ordered Cs0.5K0.5NbO3 (#160) | r2SCAN+D3(BJ)-ATM | softest optical mode frequency at q = 0 (negative if unstable) 145.2 cm⁻¹ | average electronic part of the relative permittivity 4.655 | long-wavelength index of refraction (isotropic average) 2.158 | optical birefringence (extraordinary minus ordinary) -0.150
Zr6BSi2 (#189) | OFR2 | formation energy per atom -0.6 eV/atom
Rb2Li2ZrTe4 (C222) | r²SCAN | ε(0) 9
Ga6Si5 (#167) | r2SCAN+D3(BJ)-ATM | hole effective mass (harmonic mean over directions) 0.201 m₀
ordered AgGaS1.5Te0.5 (#5) | MACE-MPA-0 (machine-learned potential) | cell volume per atom 24 Å³/atom
O3-LCO, +1.2% uniaxial strain along [1-100] | r²SCAN (remark: without LO-TO splitting) | top zone-centre optical mode 605 cm⁻¹ [experimental value: unstrained LiCoO2 (rhombohedral layered, R-3m): highest zone-centre phonon = 595 cm⁻¹ (Raman spectroscopy)]
NaZnSeH (#166), -1.5% biaxial strain in the (11-20) plane | PBEsol | softest optical mode frequency at q = 0 (negative if unstable) 50.35 cm⁻¹ | average electronic part of the relative permittivity 5.260 | long-wavelength index of refraction (isotropic average) 2.293
Ta3HfV2C6 (#99) | HSE06 | formation energy per atom -0.7 eV/atom